crystal  space group  functional  theoretical energy gap [eV]  expt.
Rb3Nb(O2)4  I-42m  HSE06  4.65  -
ScOI  Pmmn  r2SCAN+rVV10  2.27  -
CrSi2  I4/mmm  HSE06  0.00  CrSi2 (C40, P6222): band gap 0.35 eV (thermal gap, resistivity and Hall effect)
NiPtAl3  P3m1  r2SCAN  0.00  -
GaB4O6N  P63mc  HSE06  7.69  -
CoMnPN3  Cc  HSE06  3.03  -
beta-Ni(OH)2  -  HSE06  4.55  band gap 3.5 eV (powder, UV-Vis diffuse reflectance edge)
Ba2RhH5  I4mm  r2SCAN  0.53  -
LiBaBi  P63/mmc  r2SCAN  0.99  -
Na2Ag4S3  C2/m  HSE06  0.64  -
CrSiF6  P-1  r2SCAN+rVV10  1.40  -
PdSb2F12  R-3  r2SCAN+rVV10  2.53  -